Cs4Mg2Cd2BiSb3 (space group Fmm2, #42), external pressure of 1.5 GPa by HSE06 => lattice parameter along the a axis 9.735 angstrom, b 9.741 angstrom, lattice parameter c 17.68 angstrom, calculated density 5.465 g/cm^3, average distance from each atom to its closest neighbor 3.208 angstrom, mean bond length between the Bi site and its 4 nearest neighbours 2.989 angstrom
BAl2N2As (space group P3m1, #156) by HSE12s => calculated band gap Eg 1.4 eV
Hf4MnFe3 (space group P4/mmm, #123) by revTPSS => electronic DOS in a window of about ±0.2 eV centered on the Fermi energy 0.468 states/eV per atom, electron spin polarization in an energy window around EF -39.80 %, maximum site-projected spin moment 0.468 Bohr magnetons
AuCoS2 (space group P63/mmc) by r2SCAN => volume per atom 17 A^3/atom
UPt4B (space group P6/mmm, #191) by TM => magnetization M 0.4 Bohr magnetons per atom
IrCo2AgAl4 (space group R-3m), on the lattice of IrCo2NiAl4 by MS-B86bl => electronic DOS in a window of about ±0.2 eV centered on the Fermi energy 0.659 states/eV per atom
Fe2PdPtTe8 (space group C2/m, #12) by v2-sregTM => magnetization M 0.2 Bohr magnetons per atom
Se (space group Cmcm) by r2SCAN+D3(BJ) => calculated direct gap Eg,dir 1.053 eV [experimental value: Se (P3221): smallest direct gap 1.95 eV (at an unstated temperature)]
Mn3Si2Te6 (space group P-31c, #163) by HSE06 (remark: not the ground state) => magnetization M 1.4 Bohr magnetons per atom
Ba2MnWO6 (space group I4/mmm, #139) by HSE06 (remark: not the ground state) => magnetization M 0.5 Bohr magnetons per atom
Al2SbP (space group I-42d), at 0.5 GPa by PBEsol => volume per atom 26 A^3/atom
Fe6CoNi (space group P-6m2, #187) by LDA => electronic DOS in a window of about ±0.2 eV centered on the Fermi energy 1.461 states/eV per atom, maximum site-projected spin moment 2.480 Bohr magnetons
CsZn2I5 (space group C2, #5) by PBEsol => GH 4.22 GPa, E_Hill 10.78 GPa, ν_VRH 0.277, aggregate compressional wave velocity VP 1.714 km s⁻¹, shear sound speed (polycrystalline) 0.953 km s⁻¹
In6BSb7 (space group R3, #146) by HISS => effective mass of electrons 0.05 m0
CH6F6N3As (space group R-3m, #166), external pressure of 1.5 GPa by HSE06+D3(BJ) (remark: without LO-TO splitting) => ω_max(Γ) 3740 cm⁻¹
Pd5Si (space group P-62m, #189) by PBEsol => electronic DOS in a window of about ±0.2 eV centered on the Fermi energy 0.724 states/eV per atom